DFT results

rutile-type ferrous fluoride, biaxial ε∥ = +2%, (001) plane / PBEsol / largest atomic spin magnetic moment: 3.439 μ_B [expt.: unstrained FeF2 (rutile, P42/mnm): ordered moment 3.93 μB (single crystal, for Fe, high-energy nonresonant magnetic x-ray diffraction)]
K₂Au₂I₃Br₃ in Fmm2 / PBE / ΔEf: -0.84 eV per atom